First-principles data

antifluorite dicalcium silicide; PBEsol (remark: doubtful: it includes the strain energy of another functional's geometry); ΔHf: -0.5 eV per atom; vs experimental value: Ca2Si (Pnma): formation enthalpy -168 kJ/mol (powder, 298 K, Knudsen effusion mass spectrometry and microbalance)
HfZrO4 (HZO) (space group Pc), (010)-oriented surface, 15.7 Å thick layer; r2SCAN; EA: 3.3 eV
ScS (scandium monosulfide) (space group Immm), -0.75% biaxial strain in the (110) plane; r2SCAN; mean density of states in a window of roughly ±0.4 eV centred on EF: 0.497 states/eV per atom
CaCuP (space group P63/mmc), (11-20) surface, 8.0 Å film; r2SCAN; mean NN distance: 2.446 angstrom; z_max − z_min of the slab's atomic positions: 5.983 angstrom; closest atom–atom distance: 2.211 angstrom
Au5CuSn6 (space group C2/m), Au-site Ag (Ag(Au)) (site 1 of 3), sublattice concentration 1/15; PBEsol; substitutional energy: 0.4 eV
rucklidgeite (Bi2PbTe4), nanosheet, 2 monolayers; LAK; EA: 4.1 eV
Hf2S3Se (space group P3m1), Hf-site In (In(Hf)) (next to 6 S), sublattice concentration 1/8; r2SCAN+D3(BJ); substitutional energy: 4.7 eV
Hf3N4Zr(100) (space group Imm2), 7.9 Å thick layer; PBE; mean density of states in a window of roughly ±0.2 eV centred on EF: 0.575 states/eV per atom